Simulation summary

TiZrCa<sub>2</sub>O<sub>6</sub> (I4/m, tetragonal)
functional: DFT-PBEsol
crystal density: 4.375 g/cm³
average nearest-neighbor distance: 2.053 Å
unit-cell parameter a: 5.478 Å
cell parameter along the c axis: 7.975 Å
average distance from the Ca site to its 12 nearest neighbors: 2.785 Å

TiSiC<sub>2</sub> (P6<sub>3</sub>mc, hexagonal)
functional: optB88-vdW
remark: doubtful
directionally averaged hole effective mass (harmonic mean): 1.599 m_0

SnPbS<sub>2</sub> (R-3m, rhombohedral)
functional: rev-vdW-DF2
crystal density: 6.346 g/cm³
average nearest-neighbor distance: 2.929 Å
unit-cell parameter a: 4.163 Å
cell parameter along the c axis: 20.40 Å
minimum nearest-neighbour distance for Pb: 2.975 Å
expt.: SnPbS2 (teallite, Pnma): density = 6.501 g/cm³

willemite-II Si<sub>3</sub>N<sub>4</sub> (I-43d, cubic), +3.38% [001]/[110] shear strain
functional: r2SCAN+D4
remark: doubtful
electron effective mass m*: 0.84 m_0
expt.: Si3N4 (amorphous): electron mass = 0.5 m_e (film, approximate value)

PtTiSi<sub>2</sub> (Pmma, orthorhombic)
functional: DFT-PBE
mean density of states in a window of roughly ±0.4 eV centred on E<sub>F</sub>: 0.546 states/eV per atom

Fe<sub>2</sub>MnSi (Fm-3m, cubic)
functional: DFT-PBEsol
volume per atom: 10.5 Å³ per atom
expt.: volume = 10.92 Å³/atom (diffraction)

CdZnSnGeO6 (R3)
functional: SevenNet-l3i5 (machine-learned potential)
Voigt–Reuss–Hill shear modulus: 40.15 GPa
VRH Young's modulus: 110.2 GPa
C<sub>11</sub>: 267.7 GPa
C<sub>12</sub>: 138.4 GPa
C<sub>13</sub>: 83.46 GPa
C<sub>33</sub>: 186.1 GPa

Al<sub>3</sub>Ga<sub>2</sub>InN<sub>6</sub> (Pm, monoclinic)
functional: DFT-r2SCAN
minimum optical phonon frequency ω<sub>min</sub> at the Γ point (imaginary modes negative): 104.9 cm^-1

ordered Hf<sub>0.8</sub>Ti<sub>0.2</sub>Se<sub>2</sub>, 2D slab, isotropic in-plane strain of +1%
functional: DFT-r2SCAN
ionization potential: 5.92 eV

ordered BaS<sub>0.5</sub>Te<sub>0.5</sub> (R-3m, rhombohedral), +0.75% (0001) biaxial strain
functional: DFT-r2SCAN
strain perpendicular to the (0001) plane: -0.703 %

I2O5 (P21/c)
functional: DFT-r2SCAN
shortest O–X distance (X in the first shell): 1.775 Å
longest center-to-vertex distance in the O coordination polyhedron: 1.976 Å

InScY<sub>2</sub>N<sub>4</sub> (Cm, monoclinic)
functional: DFT-PBE
calculated bandgap: 0.99 eV

Al<sub>3</sub>Rh (Pm-3m, cubic), uniaxially strained by +2% along [111]
functional: revTPSS
mean density of states in a window of roughly ±0.2 eV centred on E<sub>F</sub>: 0.308 states/eV per atom
avg. Fermi velocity v<sub>F</sub>: 6.237 10⁵ m/s
ΔE vs. the undeformed cell: 2.522 meV per atom
uniaxial normal stress (compression negative): 2.700 GPa

rocksalt HfN (Fm-3m, cubic)
functional: DFT-PBEsol
remark: doubtful
volume per atom: 11.4 Å³ per atom
expt.: volume = 11.53 Å³/atom (diffraction)

AuMn<sub>2</sub> (I4/mmm, tetragonal)
functional: DFT-PBEsol
remark: not the ground state
mean density of states in a window of roughly ±0.2 eV centred on E<sub>F</sub>: 0.718 states/eV per atom
avg. Fermi velocity v<sub>F</sub>: 3.859 10⁵ m/s
spin polarization P close to the Fermi level: 1.92 %
maximum local spin moment: 3.228 μB
expt.: ordered moment = 4.56 μB (single crystal, for Mn, 295 K, single-crystal neutron diffraction)

AlSb (F-43m, cubic), +3% (001) biaxial strain
functional: HSE06@PBE
calculated bandgap: 1.32 eV
expt.: unstrained AlSb (F-43m): band gap = 1.6 eV (300 K)

CuGaSiO4 (Cc), biaxial ε∥ = +3%, (001) plane
functional: DFT-PBE
unit-cell parameter a: 6.229 Å
b lattice parameter: 11.05 Å
cell parameter along the c axis: 5.707 Å
crystal density: 4.343 g/cm³
average nearest-neighbor distance: 1.708 Å
shortest Ga–X distance (X in the first shell): 1.846 Å

Nb<sub>2</sub>S<sub>5</sub> (I4/mmm, tetragonal), under 6 GPa
functional: GFN1-xTB (tight binding)
calculated bandgap: 0.00 eV

Ta<sub>2</sub>Sc<sub>3</sub>N<sub>3</sub>O<sub>4</sub> (I-4m2, tetragonal)
functional: MACE-MPA-0 (machine-learned potential)
remark: without LO-TO splitting
ω<sub>max</sub>(Γ): 824 cm^-1

NaNdO2 (I41/amd)
functional: HSEsol
remark: not the ground state
maximum local spin moment: 2.829 μB

InYN<sub>2</sub> (P3m1, trigonal)
functional: PET-OMAD-S (machine-learned potential)
Voigt–Reuss–Hill shear modulus: 34.51 GPa
VRH Young's modulus: 94.31 GPa
C<sub>11</sub>: 189.7 GPa
C<sub>12</sub>: 116.0 GPa
C<sub>13</sub>: 99.16 GPa
C<sub>33</sub>: 113.7 GPa

Cu<sub>7</sub>AuO<sub>4</sub> (P2/m, monoclinic)
functional: DFT-PBEsol
electron effective mass m*: 1.76 m_0

Ga4TeSeS2 (Ama2)
functional: mBJ
directionally averaged hole effective mass (harmonic mean): 0.539 m_0

monoclinic AlGaO<sub>3</sub> (C2/m, monoclinic), +6.75% [001]/[010] shear strain
functional: DFT-PBEsol
remark: doubtful
directionally averaged hole effective mass (harmonic mean): 3.897 m_0

Zr<sub>2</sub>CS<sub>2</sub> (I4/mmm, tetragonal), in the unit cell of Ti<sub>2</sub>CS<sub>2</sub>
functional: PBE+D3(BJ)
remark: doubtful
mean density of states in a window of roughly ±0.2 eV centred on E<sub>F</sub>: 0.100 states/eV per atom

MoW2O9 (Cmmm), +1.5% uniaxial strain along [001]
functional: r2SCAN+rVV10
volume per atom: 15.0 Å³ per atom

CuAl (R-3m, rhombohedral), uniaxially strained by +2.4% along [0001]
functional: DFT-PBEsol
average transverse strain: -0.597 %

HgCdSSe (R3m, rhombohedral), uniaxially strained by +1.6% along [0001]
functional: DFT (LDA)
ΔE vs. the undeformed cell: 1.386 meV per atom
uniaxial normal stress (compression negative): 1.075 GPa

AuIrRb<sub>4</sub>C<sub>4</sub> (P-3m1, trigonal)
functional: MACE-MPA-0 (machine-learned potential)
C<sub>44</sub>: 4.48 GPa

Sc<sub>3</sub>BiN<sub>4</sub> (C2/m, monoclinic)
functional: DFT-PBEsol
average distance from the Bi site to its 6 nearest neighbors: 2.465 Å

MnRbSb (P4/nmm, tetragonal), +3% (001) biaxial strain
functional: DFT-PBEsol
volume per atom: 30.6 Å³ per atom
expt.: unstrained MnRbSb (P4/nmm): volume = 31.60 Å³/atom (diffraction)

B1 VC
functional: DFT-PBEsol
volume per atom: 8.7 Å³ per atom
expt.: volume = 9.14 Å³/atom (diffraction)